{"formula": "thallium tantalum niobium oxide Tl2TaNbO6", "sg": "#123", "case": "uniaxial [110] strain of +3%", "xc": "DFT-PBEsol", "lattice parameter a [Å]": 4.072, "c-axis lattice parameter [Å]": 8.033, "ρ_calc [g/cm^3]": 9.716, "mean NN distance [Å]": 2.181, "distance from oxygen to the closest atom in its first coordination shell [Å]": 2.006, "longest O bond length in the first coordination shell [Å]": 2.036}
{"formula": "Sn2SiGe3", "sg": "#156", "xc": "DFT (r2SCAN)", "lattice parameter a [Å]": 4.186, "c-axis lattice parameter [Å]": 20.74, "ρ_calc [g/cm^3]": 5.100, "mean NN distance [Å]": 2.540, "distance from tin to the closest atom in its first coordination shell [Å]": 2.579, "longest Sn bond length in the first coordination shell [Å]": 2.671}
{"formula": "Ga3PSb2", "sg": "#156", "xc": "DFT-PBE", "lattice parameter a [Å]": 4.216, "c-axis lattice parameter [Å]": 20.88, "ρ_calc [g/cm^3]": 4.998, "mean NN distance [Å]": 2.543, "distance from antimony to the closest atom in its first coordination shell [Å]": 2.623, "longest Sb bond length in the first coordination shell [Å]": 2.704}
{"formula": "body-centered cubic molybdenum", "case": "under an applied pressure of 5 GPa", "observed": "Mo (Im-3m) at ambient pressure: a = 3.147 Å (powder, 298 K, X-ray diffraction); Mo (bcc, Im-3m) at ambient pressure: density 10.2 g/cm³ (298 K)", "xc": "DFT-PBEsol", "lattice parameter a [Å]": 3.113, "ρ_calc [g/cm^3]": 10.57, "mean NN distance [Å]": 2.696, "distance from molybdenum to the closest atom in its first coordination shell [Å]": 2.696, "longest Mo bond length in the first coordination shell [Å]": 2.696, "volume strain εV [%]": -1.702}
{"formula": "tetradymite-type Sb2SeTe2", "case": "ε_biax = +0.8% in the (0001) plane", "observed": "unstrained Sb2SeTe2 (R-3m): a = 4.188, c = 29.937 Å (302 K, diffraction)", "xc": "PBE+D3(BJ)", "lattice parameter a [Å]": 4.225, "c-axis lattice parameter [Å]": 28.99, "ρ_calc [g/cm^3]": 6.420, "mean NN distance [Å]": 2.996, "distance from tellurium to the closest atom in its first coordination shell [Å]": 2.994, "longest Te bond length in the first coordination shell [Å]": 2.994}
{"formula": "copper aluminum chromium selenide CuAlCr2Se6", "sg": "#146", "xc": "DFT-PBEsol", "lattice parameter a [Å]": 6.237, "c-axis lattice parameter [Å]": 16.88, "ρ_calc [g/cm^3]": 5.856, "mean NN distance [Å]": 2.477}
{"formula": "GeSi3", "sg": "R3m", "case": "at 1 GPa", "xc": "DFT-PBE", "lattice parameter a [Å]": 3.904, "c-axis lattice parameter [Å]": 19.12, "ρ_calc [g/cm^3]": 3.097, "mean NN distance [Å]": 2.374, "distance from silicon to the closest atom in its first coordination shell [Å]": 2.358, "longest Si bond length in the first coordination shell [Å]": 2.422}
{"formula": "tin disulfide (SnS2)", "case": "2D form", "xc": "DFT-PBE", "lattice parameter a [Å]": 3.699, "mean NN distance [Å]": 2.597, "thickness between the outermost atoms [Å]": 2.958}
{"formula": "K3ScI6", "sg": "Fm-3m", "xc": "DFT-PBE", "lattice parameter a [Å]": 12.44, "ρ_calc [g/cm^3]": 3.187, "mean NN distance [Å]": 3.233}
{"formula": "Si4Ge3Sn", "sg": "Pm", "case": "+1% biaxial strain in the (001) plane", "xc": "DFT-PBEsol", "lattice parameter a [Å]": 6.633, "cell length b [Å]": 4.020, "c-axis lattice parameter [Å]": 6.856, "ρ_calc [g/cm^3]": 4.078, "mean NN distance [Å]": 2.405, "distance from tin to the closest atom in its first coordination shell [Å]": 2.538}
{"formula": "calcium lead niobium oxide CaPbNb2O6", "sg": "#99", "xc": "DFT-PBEsol", "lattice parameter a [Å]": 4.019, "c-axis lattice parameter [Å]": 8.046, "ρ_calc [g/cm^3]": 6.760, "mean NN distance [Å]": 2.122}
{"formula": "barium aluminum tantalate (Ba2AlTaO6)", "sg": "#123", "case": "ε_biax = -2% in the (001) plane", "xc": "DFT-PBEsol", "lattice parameter a [Å]": 3.922, "c-axis lattice parameter [Å]": 8.172, "ρ_calc [g/cm^3]": 7.645, "mean NN distance [Å]": 2.113, "distance from aluminum to the closest atom in its first coordination shell [Å]": 1.961, "longest Al bond length in the first coordination shell [Å]": 2.095}
{"formula": "Ge2SSe", "sg": "#6", "case": "ε_biax = +1% in the (001) plane", "xc": "r²SCAN+rVV10", "lattice parameter a [Å]": 4.533, "cell length b [Å]": 7.492, "c-axis lattice parameter [Å]": 10.76, "ρ_calc [g/cm^3]": 4.660, "mean NN distance [Å]": 2.468, "distance from sulfur to the closest atom in its first coordination shell [Å]": 2.420}
{"formula": "Sc2O3", "sg": "R-3c", "case": "+2% uniaxial strain along [0001]", "observed": "unstrained Sc2O3 (cubic, Ia-3): density 3860 kg/m³", "xc": "DFT-PBEsol", "lattice parameter a [Å]": 5.296, "c-axis lattice parameter [Å]": 14.44, "ρ_calc [g/cm^3]": 3.917, "mean NN distance [Å]": 2.062, "distance from scandium to the closest atom in its first coordination shell [Å]": 2.062, "longest Sc bond length in the first coordination shell [Å]": 2.197}
{"formula": "iron chromium selenide FeCr2Se4", "sg": "#12", "case": "ε_biax = -1.5% in the (010) plane", "observed": "unstrained FeCr2Se4 (monoclinic, NiAs-related, C2/m): density 5.71 g/cm³ (X-ray)", "xc": "DFT (LDA)", "lattice parameter a [Å]": 11.93, "cell length b [Å]": 3.286, "c-axis lattice parameter [Å]": 5.820, "ρ_calc [g/cm^3]": 7.684, "mean NN distance [Å]": 2.327, "distance from selenium to the closest atom in its first coordination shell [Å]": 2.310}
{"formula": "Mo4SSe4Te3", "sg": "#156", "case": "ε_biax = +3% in the (0001) plane", "xc": "PBE+D3(BJ)", "lattice parameter a [Å]": 3.442, "c-axis lattice parameter [Å]": 25.70, "ρ_calc [g/cm^3]": 7.021, "mean NN distance [Å]": 2.579, "distance from sulfur to the closest atom in its first coordination shell [Å]": 2.452, "longest S bond length in the first coordination shell [Å]": 2.452}
{"formula": "bismuth ruthenium iron oxide BiRuFe2O6", "sg": "#146", "xc": "DFT-PBEsol", "remark": "not the ground state; doubtful: the run may have ended in a false, metastable or unconverged electronic or spin state", "lattice parameter a [Å]": 5.262, "c-axis lattice parameter [Å]": 13.87, "ρ_calc [g/cm^3]": 7.757, "mean NN distance [Å]": 1.986, "distance from oxygen to the closest atom in its first coordination shell [Å]": 1.938, "longest O bond length in the first coordination shell [Å]": 2.275}
{"formula": "scandium indium aluminum nitride ScInAlN3", "sg": "#107", "case": "uniaxial [110] strain of +1%", "xc": "DFT-PBEsol", "lattice parameter a [Å]": 3.165, "c-axis lattice parameter [Å]": 13.10, "ρ_calc [g/cm^3]": 5.792, "mean NN distance [Å]": 2.073, "distance from nitrogen to the closest atom in its first coordination shell [Å]": 2.027, "longest N bond length in the first coordination shell [Å]": 2.416}
{"formula": "Cs2Tl2Br3Cl3", "sg": "#42", "case": "uniaxial [010] strain of +1.6%", "xc": "DFT (r2SCAN)", "lattice parameter a [Å]": 11.15, "cell length b [Å]": 11.86, "c-axis lattice parameter [Å]": 11.42, "ρ_calc [g/cm^3]": 4.490, "mean NN distance [Å]": 2.959, "distance from chlorine to the closest atom in its first coordination shell [Å]": 2.609}
{"formula": "HfVO4", "sg": "Pc", "case": "+2% biaxial strain in the (001) plane", "xc": "DFT-PBEsol", "lattice parameter a [Å]": 4.987, "cell length b [Å]": 4.949, "c-axis lattice parameter [Å]": 5.209, "ρ_calc [g/cm^3]": 7.637, "mean NN distance [Å]": 1.913, "distance from vanadium to the closest atom in its first coordination shell [Å]": 1.827}
{"formula": "GeSb2SeTe3", "sg": "#160", "xc": "rev-vdW-DF2", "lattice parameter a [Å]": 4.231, "c-axis lattice parameter [Å]": 39.12, "ρ_calc [g/cm^3]": 6.391, "mean NN distance [Å]": 2.947}
{"formula": "Al4SbPAs2", "sg": "#6", "case": "ε_biax = -3% in the (001) plane", "xc": "DFT-PBEsol", "lattice parameter a [Å]": 6.829, "cell length b [Å]": 3.941, "c-axis lattice parameter [Å]": 7.134, "ρ_calc [g/cm^3]": 3.746, "mean NN distance [Å]": 2.418, "distance from antimony to the closest atom in its first coordination shell [Å]": 2.551}
{"formula": "Ti4GeSi7", "sg": "C2", "case": "+2.4% uniaxial strain along [001]", "xc": "DFT-PBE", "lattice parameter a [Å]": 4.811, "cell length b [Å]": 8.289, "c-axis lattice parameter [Å]": 8.812, "ρ_calc [g/cm^3]": 4.354, "mean NN distance [Å]": 2.582, "distance from germanium to the closest atom in its first coordination shell [Å]": 2.628}
{"formula": "barium chromium manganese oxide Ba2CrMnO6", "sg": "#225", "xc": "PBE+U", "lattice parameter a [Å]": 7.955}
{"formula": "GeSe", "case": "sheet", "xc": "DFT-PBEsol", "lattice parameter a [Å]": 3.943, "cell length b [Å]": 4.046, "mean NN distance [Å]": 2.504, "thickness between the outermost atoms [Å]": 2.653, "distance from germanium to the closest atom in its first coordination shell [Å]": 2.504, "longest Ge bond length in the first coordination shell [Å]": 2.672}
{"formula": "rubidium potassium vanadium oxide RbK3VO4", "sg": "#2", "xc": "PBE+U", "lattice parameter a [Å]": 6.537, "cell length b [Å]": 6.629, "c-axis lattice parameter [Å]": 9.525}
{"formula": "GdLaRh2Hg4 intermetallic", "sg": "#63", "xc": "PBE+U", "lattice parameter a [Å]": 3.949, "cell length b [Å]": 17.76, "c-axis lattice parameter [Å]": 10.59}
{"formula": "GeTiO4", "sg": "#149", "case": "ε_biax = -0.5% in the (0001) plane", "xc": "DFT (r2SCAN)", "lattice parameter a [Å]": 5.546, "c-axis lattice parameter [Å]": 9.431, "ρ_calc [g/cm^3]": 2.439, "mean NN distance [Å]": 1.752, "distance from germanium to the closest atom in its first coordination shell [Å]": 1.721, "longest Ge bond length in the first coordination shell [Å]": 1.740}
{"formula": "TaNbCN", "sg": "#174", "xc": "DFT-PBE", "lattice parameter a [Å]": 5.278, "c-axis lattice parameter [Å]": 5.920, "ρ_calc [g/cm^3]": 10.46, "mean NN distance [Å]": 2.109, "distance from nitrogen to the closest atom in its first coordination shell [Å]": 2.040, "longest N bond length in the first coordination shell [Å]": 2.234}
{"formula": "CdGeNAs", "sg": "#156", "case": "under an applied pressure of 2 GPa", "xc": "DFT-PBE", "lattice parameter a [Å]": 3.774, "c-axis lattice parameter [Å]": 6.371, "ρ_calc [g/cm^3]": 5.787, "mean NN distance [Å]": 2.098}
{"formula": "WMoS3Te", "sg": "#156", "case": "ε_biax = +2% in the (0001) plane", "xc": "PBE+D3(BJ)", "lattice parameter a [Å]": 3.295, "c-axis lattice parameter [Å]": 12.43, "ρ_calc [g/cm^3]": 7.155, "mean NN distance [Å]": 2.475, "distance from tungsten to the closest atom in its first coordination shell [Å]": 2.439, "longest W bond length in the first coordination shell [Å]": 2.441}
{"formula": "HgGeO3", "sg": "C2/m", "xc": "DFT-PBEsol", "lattice parameter a [Å]": 14.43, "cell length b [Å]": 2.993, "c-axis lattice parameter [Å]": 5.780, "ρ_calc [g/cm^3]": 8.773, "mean NN distance [Å]": 1.924, "β (conventional cell) [°]": 103.0}